Computed values

- K2OsTaO6 (P4/mmm), transition: Néel: r2SCAN linear response, mean field mean-field Néel temperature by linear response 1093 K
- EuCu2Sb2 (P4/nmm): r²SCAN density 7.95 g/cm³, energy above competing phases 18 meV/atom, cohesive energy 3.53 eV/atom, states at Fermi level 0.42 per eV per atom
- NaTaN2 (R-3m): HSE calculated band gap 2.2 eV
- SrAg2 (P6/mmm): r²SCAN volume 27 Å³/atom [experiment: SrAg2 (Imma): volume 25.57 Å³/atom (diffraction)]
- NaOsO3 (R-3): r²SCAN density 6.93 g/cm³, energy above competing phases 34 meV/atom, cohesive energy 4.95 eV/atom
- Ce5Fe2B6 (R-3m): GGA-PBE density 8.22 g/cm³, energy above competing phases -39 meV/atom, cohesive energy 5.78 eV/atom, states at Fermi level 1.32 per eV per atom
- SiHS (R-3): r²SCAN density 1.33 g/cm³, cohesive energy 3.67 eV/atom
- Sr2MgP2 (P2_1/c): r2SCAN+rVV10 density 3.32 g/cm³, energy above competing phases 25 meV/atom, cohesive energy 3.77 eV/atom
- EuPd (Cmcm): r²SCAN bulk modulus 55 GPa
- CoBC4N4 (C2/c): r²SCAN (remark: without LO-TO splitting) highest zone-center phonon 2259 cm-1
- Gd3HCO2 (R-3m): r²SCAN volume 15 Å³/atom
- U3WO9(OH)3 (R3): r2SCAN+U largest atomic moment 0.88 μB, magnetisation 0.00 T, lead of parallel spins over the best other order -3.8 meV per magnetic atom
- EuBCO (Ba2EuCu3O7): r²SCAN magnetic moment 0.0 μB/atom
- CdMnO2 (P4/mmm): r2SCAN+U largest atomic moment 4.35 μB, magnetisation 0.00 T, lead of parallel spins over the best other order -28 meV per magnetic atom
- Cs2SbBrCl6 (Fm-3m): HSE calculated least direct gap 1.42 eV
- kyawthuite (BiSbO4) (C2/c): DD-r2SCANH with spin-orbit coupling calculated band gap 4.9 eV
- MnNiSb (P63mc): r²SCAN calculated band gap 0.0 eV [experiment: MnNiSb (C1_b half-Heusler, F-43m): band gap 0 eV (metallic, no gap)]
- Ni3O2(OH)4 (C2/m): r²SCAN magnetic moment 0.0 μB/atom
- Zr5Al3 (I4/mcm): r²SCAN density 5.38 g/cm³, energy above competing phases 23 meV/atom, cohesive energy 5.33 eV/atom, states at Fermi level 0.64 per eV per atom [experiment: Zr5Al3 (phase not stated): density 5.392 g/cm³ (X-ray density)]
- Cs4Sn3I2Br10 (C2/m): r²SCAN density 4.19 g/cm³, energy above competing phases 20 meV/atom, cohesive energy 2.82 eV/atom
- YbVO4 (F-43m): DFT-LDA largest atomic moment 0.79 μB, magnetisation 0.07 T, size of the spin polarisation at Fermi level 100 %, lead of parallel spins over the best other order 23 meV per magnetic atom
- Li6NBr3 (Fm-3m): r²SCAN formation energy -1.2 eV/atom
- Rh2IrPt (P3m1): r²SCAN density 17.28 g/cm³, energy above competing phases 13 meV/atom, cohesive energy 5.93 eV/atom, states at Fermi level 1.26 per eV per atom
- CsRb3S2 (P2_1/m): HSE calculated least direct gap 3.22 eV